Calculated properties

## In$_{3}$Lu (Pm-3m), (111) face, slab thickness = 10.4 Å
BLYP results
work function φ: 3.4 eV

## TiMoNi4 (C2/m)
r2SCAN results
mean density of states in a window of roughly ±0.2 eV centred on E$_{F}$: 0.623 states/eV per atom

## SnGe3 (P3m1), (11-20) surface, 8.4 Å film, hydrogen-capped
LDA results
surface energy γ relative to the bulk crystal and gas-phase H$_{2}$: 0.183 J/m²

## TiZrHf$_{2}$O$_{8}$ (Pmm2)
PBEsol results
calculated band gap: 3.3 eV

## Al$_{2}$GaN$_{3}$ (P3m1), neutral Vac$_{\mathrm{Al}}$ (site 2 of 2), +2% biaxial strain in the (0001) plane (cubic {111}), 24-atom supercell, referenced to the pure elements
PBE results
formation energy E$_{f}$: 8.7 eV

## Te4S5 (P1)
PBEsol results
bulk elastic modulus: 21 GPa

## Pd$_{2}$CoFe (Pmmm), Ga$_{\mathrm{Fe}}$, sublattice concentration 1/8
r2SCAN results
mean density of states in a window of roughly ±0.4 eV centred on E$_{F}$: 0.636 states/eV per atom
electron spin polarization in an energy window around E$_{F}$: -61.15 %
M$_{tot}$ per cell: 44.33 Bohr magnetons
largest atomic spin magnetic moment: 3.363 Bohr magnetons

## CoMn (P-6m2), (11-20) face, slab thickness = 4.9 Å
PBEsol results
remark: doubtful
surface energy per unit area: 3.3 J/m²

## TiGe3O8 (P3m1)
HSEsol results
calculated band gap: 5.1 eV

## Bi$_{2}$YO$_{4}$Br (P4/mmm), I$_{\mathrm{Br}}$, sublattice concentration 1/4
PBEsol results
cell parameter a: 3.870 Å
unit cell dimension c: 9.216 Å
average distance from the impurity site to the 20 nearest atoms: 3.673 Å
lattice volume change on a per-atom basis: 1.687 %

## InScN$_{2}$ (R-3m), (11-20) face, slab thickness = 8.2 Å
PBEsol results
work function φ: 4.1 eV

## copper(II) oxide (P4$_{2}$/mmc)
r2SCAN results
cell volume per atom: 11 Å³ per atom
experiment: CuO (C2/c): volume 10.13 Å³/atom (diffraction)